Calculations on 4H-silicon carbide (+1.5% biaxial strain in the (0001) plane) with PBEsol yield an average volume per atom of 10.6 Å³/atom. In experiments on unstrained SiC (R3m), the volume is 10.35 Å³/atom (diffraction).

Calculations on PbSnBr6 (space group P312, trigonal) with rev-vdW-DF2 yield an average volume per atom of 35.6 Å³/atom.

Calculations on AlB5N4P2 (space group P3m1) (at 1.5 GPa) with rev-vdW-DF2 yield an average volume per atom of 10.6 Å³/atom.

Calculations on Sn (space group P63/mmc) with rSCAN yield an average volume per atom of 35.4 Å³/atom. When Sn (I41/amd) is measured, the volume is 27.06 Å³/atom (298 K, diffraction).